Simulation summary

DD-r2SCANH with spin-orbit coupling run on monoclinic Pb2CdO2I2 (space group C2/m, No. 12) finished: theoretical band gap = 3.26 eV
DFT-r2SCAN run on tetragonal Pd5CdAs (space group P4/mmm, No. 123) finished: theoretical band gap = 0.00 eV
DFT-r2SCAN run on tetragonal CsLi2F3 (space group P4/mmm, No. 123) finished: theoretical band gap = 6.13 eV
DFT-r2SCAN run on Ba2PtH6 (space group Cmce) finished: theoretical band gap = 2.10 eV
DFT-r2SCAN run on hexagonal Nb2HSe4 (space group P-6m2, No. 187) finished: theoretical band gap = 0.00 eV
rev-vdW-DF2 run on monoclinic ordered BSe0.5S0.5 (space group P2/m, No. 10) finished: theoretical band gap = 1.67 eV
DFT-r2SCAN run on orthorhombic BaLaGaO4 (space group P212121, No. 19) finished: theoretical band gap = 4.73 eV
DFT-HSE06 run on orthorhombic lithium thiogallate (LiGaS2) (space group Pna21, No. 33) finished: theoretical band gap = 4.30 eV [experiment: band gap = 4.15 eV]
DFT-PBE run on tetragonal RbNi2Se2 (space group I4/mmm, No. 139) finished: theoretical band gap = 0.00 eV [experiment: band gap = 0 eV (metallic, no gap)]
DFT-HSE06 run on rhombohedral rhodium trifluoride (RhF3) (space group R-3c, No. 167) finished: theoretical band gap = 3.21 eV
DFT-HSE06 run on cubic In3TaS4 (space group I-43m, No. 217) finished: theoretical band gap = 2.56 eV
DFT-HSE06 run on orthorhombic K2TeS2 (space group Cmc21, No. 36) finished: theoretical band gap = 1.75 eV
DFT-r2SCAN run on triclinic sodium hexafluorozirconate (Na2ZrF6) (space group P-1, No. 2) finished: theoretical band gap = 7.27 eV
r2SCAN+rVV10 run on monoclinic TlPb2BrCl6 (space group P21/m, No. 11) finished: theoretical band gap = 1.70 eV
DFT-HSE06 run on CaTiN2 (space group P4/nmm) finished: theoretical band gap = 1.94 eV
DD-r2SCANH with spin-orbit coupling run on orthorhombic BaSbO2Cl (space group Cmcm, No. 63) finished: theoretical band gap = 5.03 eV
an optimally tuned hybrid with spin-orbit coupling run on Li2BaSiSe4 (space group I-42m) finished: theoretical band gap = 3.61 eV [experiment: band gap = 2.47 eV (tetragonal)]
DFT-HSE06 run on tetragonal CuBe2AlTe4 (space group P-42m, No. 111) finished: theoretical band gap = 1.99 eV
DFT-HSE06 run on Ca2MgAs2 (space group Cmc21) finished: theoretical band gap = 1.89 eV
r2SCAN+rVV10 run on rhombohedral PtHg (space group R-3m, No. 166) finished: theoretical band gap = 0.00 eV
DFT-HSE06 run on monoclinic Cu2SiTe3 (space group Cc, No. 9) finished: theoretical band gap = 0.87 eV
DFT-HSE06 run on rhombohedral magnesium hydroxide (Mg(OH)2) (space group R-3m, No. 166) finished: theoretical band gap = 6.11 eV
DFT-HSE06 run on monoclinic Hg2AsCl2 (space group C2/m, No. 12) finished: theoretical band gap = 2.26 eV
DFT-r2SCAN run on hexagonal ReIrPt2 (space group P63/mmc, No. 194) finished: theoretical band gap = 0.00 eV
DFT-HSE06 run on CuGaSiTe4 (space group I-4) finished: theoretical band gap = 1.56 eV
DFT-r2SCAN run on CaThSc2Si2 (space group P21/m) finished: theoretical band gap = 0.00 eV
TASK run on orthorhombic YTeCl (space group Pmmn, No. 59) finished: theoretical band gap = 2.16 eV
DFT-HSE06 run on monoclinic zinc phosphorus trisulfide (Zn2P2S6) (space group C2/m, No. 12) finished: theoretical band gap = 3.18 eV [experiment: optical gap = 3.4 eV]
r2SCANh run on hexagonal ScAlCO (space group P63mc, No. 186) finished: theoretical band gap = 2.13 eV
DFT (LDA) run on tetragonal lead titanate (PbTiO3) (space group P4mm, No. 99) finished: theoretical band gap = 1.56 eV
DFT-HSE06 run on tetragonal barium hydride iodide (BaHI) (space group P4/nmm, No. 129) finished: theoretical band gap = 3.66 eV
DFT-HSE06 run on monoclinic zirconyl sulfate (ZrO(SO4)) (space group C2/c, No. 15) finished: theoretical band gap = 5.17 eV